First-principles data

Task: estimate the CAM-B3LYP result for Cs₂Ba₃P₄O₁₄ [P2₁2₁2₁] (structure from r2SCAN relaxation).
Answer: calculated smallest valence-to-conduction band separation at the same k-point 9.67 eV

Q: What does G₀W₀@PBE give for cotunnite (PbCl₂) [Pnma] (geometry from r2SCAN plus rVV10 nonlocal correlation)?
A: The calculated smallest valence-to-conduction band separation at the same k-point is 5.46 eV.
Measurements on PbCl2 (Pnma) find a band gap of 4.86 eV (orthorhombic, 5 K, from n=1 and n=2 excitons, assumed hydrogenic, exciton series).

Q: What does revPBE+D3 give for rhombohedral FeCuO₂?
A: The calculated smallest valence-to-conduction band separation at the same k-point is 0.29 eV.

Task: estimate the AM05 result for ZnNa₂Ge₂Se₆ [I4/mcm].
Answer: calculated smallest valence-to-conduction band separation at the same k-point 1.50 eV

Task: estimate the GGA-PBE result for antifluorite Li₂Te.
Answer: calculated smallest valence-to-conduction band separation at the same k-point 3.13 eV

Task: estimate the B3LYP result for Sn₂ZnNa₂S₆ [Fdd2].
Answer: calculated smallest valence-to-conduction band separation at the same k-point 2.99 eV
Experiment gives it a band gap of 2.71 eV (orthorhombic).

Q: What does LC-ωPBE give for PbTlI₃ [Cmcm] (geometry from r2SCAN plus rVV10 nonlocal correlation)?
A: The calculated smallest valence-to-conduction band separation at the same k-point is 7.11 eV.
Experiment gives it a band gap of 2.23 eV (powder, 295 K, diffuse reflectance).

Task: estimate the B3LYP result for CaAl2Si2O7(OH)2·H2O [Cmcm].
Answer: calculated smallest valence-to-conduction band separation at the same k-point 7.41 eV

Q: What does RPBE give for In₂Li₂GeSe₆ [Cc]?
A: The calculated smallest valence-to-conduction band separation at the same k-point is 1.32 eV.
As measured, it has a band gap of 2.3 eV (powder).

Q: What does BLYP give for MnSiO₃ clinopyroxene?
A: The calculated smallest valence-to-conduction band separation at the same k-point is 2.34 eV.

Q: What does revPBE+D3 give for Bi4O3(BO3)2 [P21/c]?
A: The calculated smallest valence-to-conduction band separation at the same k-point is 2.95 eV.
When it is measured, the band gap is 3.02 eV.

Task: estimate the optB88-vdW result for Ca₅B₃O₉F [Cm].
Answer: calculated smallest valence-to-conduction band separation at the same k-point 4.38 eV